Calculated properties

ordered LiZnAs0.75P0.25 in P-43m | PBEsol | hole mass (harmonic mean over directions) 0.145 m_e | shear modulus (Hill average) 46.49 GPa | Young's modulus (Hill average) 111.8 GPa | highest zone-centre vibration of the computed cell 384.8 cm⁻¹ | energy of mixing from LiZnP and LiZnAs in the F-43m structure 3.464 meV/atom | Poisson's ratio (Hill average) 0.203
ordered W0.5Mo0.5N in P3m1 | PBEsol (remark: without LO-TO splitting) | top optical phonon 737 cm⁻¹
Cu2 O1 in Pn-3m, (001) biaxial strain, ε_∥ = -1.5%, ε_⊥ = 0 | rigid-ion Morse (force field) | energy relative to the unstrained cell 4.228 meV/atom | mean in-plane stress, positive in tension -3.629 GPa
rock salt TaC in Fm-3m, 16 GPa | PBEsol (remark: without LO-TO splitting) | top optical phonon 609 cm⁻¹
rock salt BaS in Fm-3m, (001) biaxial strain, ε_∥ = +1%, ε_⊥ = 0 | PBE+D3(BJ)+SOC | calculated band gap 2.12 eV [experiment: unstrained BaS (Fm-3m): band gap 4.0 eV]
HfTiC in R3m | r2SCAN | density 8.959 g/cm³ | mean distance to the nearest neighbour 2.170 Å | lattice constant a 3.192 Å | lattice constant c 15.02 Å
TaC2 in P6/mmm | PBEsol | calculated band gap 0.00 eV
C1 Hf1 N1 Zr1 in P3m1 | r2SCAN | energy of formation -1.37 eV per atom
beta-CoAl | PBE (remark: doubtful) | mean Fermi velocity 2.779 10⁵ m/s
rock salt MgO | PBE | volume 9.8 Å³ per atom [experiment: volume 9.34 Å³/atom (diffraction)]
SrMg2As2 in P-3m1 | HSEsol | calculated smallest direct gap 2.309 eV
Hg1 K2 O2 in I4/mmm | PBEsol | lowest optical phonon at the zone centre (negative if imaginary) 80.74 cm⁻¹ | mean lattice thermal conductivity at 300 K 2.791 W/(m K) | lattice thermal conductivity across the c axis at 300 K 2.482 W/(m K) | lattice thermal conductivity along the c axis at 300 K 3.409 W/(m K) | mean lattice thermal conductivity at 300 K with a single isotope of each element 2.805 W/(m K)
2H-MoSSe in P63mc, +1% biaxial strain parallel to (0001) | PET-MAD-S 1.6+D3(BJ) (machine-learned potential) | volume 19.4 Å³ per atom
AlBNP in P3m1, -0.5% uniaxial strain along [1-100] | PBEsol | calculated band gap 1.07 eV
Al1 In2 N3 in Imm2 | LDA | mean electron mass 0.12 electron masses
N2 Na1 Ta1 in R-3m | PBEsol | volume 11.8 Å³ per atom
As3 Ga1 In2 in P-3m1 | PBEsol (remark: doubtful) | density of states within about 0.2 eV of the Fermi level 0.493 states/eV per atom
face-centered cubic Au | PBE | volume 17.9 Å³ per atom [experiment: volume 16.88 Å³/atom (293 K, diffraction)]
CdS in P63/mmc | PET-MAD-S 1.6 (machine-learned potential) | volume 20.5 Å³ per atom [experiment: CdS (F-43m): volume 24.81 Å³/atom (diffraction)]
rock-salt HfC in Fm-3m, +4.5% shear strain between [001] and [110] | PW91 | density of states within about 0.2 eV of the Fermi level 0.144 states/eV per atom
Na3As-type Na3Sb | GLLB-SC | calculated smallest direct gap 1.902 eV [experiment: band gap 1.1 eV (hexagonal, Na3As type, n-type)]
Cs1 Te2 Y1 in R-3m | PBEsol | elastic Debye temperature 179.0 K
Na1 O2 Tl1 in R-3m, -2% biaxial strain parallel to (0001) | PBEsol | energy relative to the unstrained cell 7.622 meV/atom | mean in-plane stress, positive in tension -4.492 GPa
rock salt SnAs | PBEsol (remark: without LO-TO splitting) | top optical phonon 98 cm⁻¹